Simulation summary

Formula; Space group; System; Functional; Remark; Result; measured
HfSnS4; Cmmm; -; DFT-PBE; -; average volume per atom 23.5 Å^3/atom; -
SrPtAs; P63/mmc; uniaxially strained by -3.6% along [1-100]; DFT-PBE; -; mean ε_trans 1.367 %; -
Pt3Cd3Sn2; Pmm2; (001) in-plane biaxial strain of +3%; DFT-PBE; -; "unit-cell edge length a 3.532 Å; lattice parameter b 8.464 Å; unit-cell edge length c 5.746 Å; calculated density 11.21 g/cm3; mean nearest-neighbour (NN) spacing 2.759 Å; shortest center-to-vertex distance in the Pt coordination polyhedron 2.651 Å"; -
LiCo2O4; P2/m; uniaxially strained by -0.75% along [010]; SevenNet-0 (machine-learned potential); -; average volume per atom 9.5 Å^3/atom; -
Y3ScHg4; Im-3m; -; DFT (LDA); -; formation energy from the elements -0.62 eV atom⁻¹; -
TiGeSi; F222; -; DFT (LDA); -; electronic density of states near the Fermi level (within about 0.2 eV) 0.374 states/eV per atom; -
LiSrGaP2; I-4m2; on the lattice of LiBaGaP2; DFT-PBEsol; -; "mean nearest-neighbour (NN) spacing 2.647 Å; mean distance between the strontium site and the 8 closest atoms 3.315 Å"; -
W4Mo3; Fmmm; +0.5% biaxial strain in the (001) plane; DFT-PBEsol; -; "largest Mo–ligand distance in the first coordination shell 2.742 Å; lattice strain perpendicular to the (001) planes -0.419 %"; -
CoRuSi2Ge2; R-3m; -; PET-OMat-S (machine-learned potential); -; frequency of the lowest Γ-point optical mode (negative values denote imaginary frequencies) 98.22 cm⁻¹; -
ordered W0.25Mo0.75S2; Pmm2; -; PBE+D3(BJ); -; frequency of the lowest Γ-point optical mode (negative values denote imaginary frequencies) 34.06 cm⁻¹; -
Mn2FeNi; P4/mmm; uniaxially strained by -2.25% along [110]; WC; -; magnetic moment 1.86 μ_B/atom; -
ordered Ta0.25Nb0.75N; C2; -; DFT-HSE06; -; theoretical min. direct gap 1.195 eV; -
AgScO2; I41/amd; -; vdW-DF; -; harmonic mean of the directional hole effective masses 1.449 m_e; -
TaWO4; Cmmm; -; DFT-PBEsol; without LO-TO splitting; top zone-centre optical mode 726 cm⁻¹; -
ordered Hf0.5Ti0.5O2; P-4m2; P = 12 GPa; GLLB-SC; doubtful; conduction-band effective mass 1.47 m_e; -
L10 NiZn; -; -; DFT-r2SCAN; -; electronic density of states near the Fermi level (within about 0.2 eV) 0.288 states/eV per atom; -
CaNb2O6; R3; -; RPBE; -; theoretical min. direct gap 3.214 eV; -
TaMo2ReS8; Pmm2; (010) in-plane biaxial strain of +1%; HSE06@PBE; -; theoretical min. direct gap 1.933 eV; -
Nb3Mo3CoAg; R3; -; DFT-PBEsol; doubtful: it includes the strain energy of another functional's geometry; formation energy from the elements 0.16 eV atom⁻¹; -
face-centered cubic Rh; -; -; DFT-PBE; -; "single-crystal elastic constant C44 185.6 GPa; Hill-averaged Poisson ratio 0.251; aggregate compressional wave velocity V_P 6.164 km/s; polycrystalline transverse sound velocity 3.553 km/s; Debye temperature Θ_D from the average sound velocity 486.7 K"; C44 184 GPa (single crystal), Poisson's ratio 0.26 (polycrystal, 295 K), longitudinal speed of sound 6 km/s, transverse speed of sound 3470 m/s, or 3.47 km/s, Debye temperature 512 K (compiled low-temperature limit)
LaTiFe4Si4; C2/m; uniaxially strained by -1.5% along [010]; PET-OMat-S (machine-learned potential); -; "energy relative to the unstrained structure 1.511 meV/atom; uniaxial stress (tension positive) -2.149 GPa"; -
GeSi2O6; C2; uniaxially strained by -1.6% along [001]; DFT-PBEsol; -; "unit-cell edge length a 8.707 Å; lattice parameter b 4.932 Å; unit-cell edge length c 5.434 Å; calculated density 3.200 g/cm3; mean nearest-neighbour (NN) spacing 1.649 Å; shortest center-to-vertex distance in the Si coordination polyhedron 1.632 Å"; -
Hf5S6Se4; Cm; -3% biaxial strain in the (001) plane; PBE+D3(BJ); -; mean biaxial stress (tension positive) -5.314 GPa; -
Mn3AlC; Pm-3m; -; DFT-PBEsol; -; magnetic moment 0.78 μ_B/atom; net moment 0.72 μB/atom (extrapolated to 0 K, from the saturation magnetisation, on an induction-melted alloy)